First-principles data

Crystal; Symmetry; Case; experiment; Theory; Result
tetragonal osmium dioxide (OsO2); P42/mnm; -; -; DFT-PBEsol; out-of-plane (c-axis) ρλ product 16.03 10⁻¹⁶ Ω m²
trigonal ordered In0.5Ga0.5P; P3m1; -; In0.5Ga0.5P (alloy, F-43m): band gap = 1.9 eV (298 K, direct, disordered, lattice-matched to GaAs, spectroscopic ellipsometry); GW (G₀W₀@PBE); calculated direct band gap 1.393 eV
hcp scandium; P63/mmc; at 6 gigapascals; Sc (P63/mmc) at ambient pressure: volume = 25.00 Å³/atom (diffraction); DFT (LDA); volume 21 Å^3/atom
hexagonal tantalum phosphide (TaP); P-6m2; -; TaP (I41md): bulk modulus = 225 GPa (synchrotron XRD in a diamond anvil cell); DFT-PBEsol; B_0 216 GPa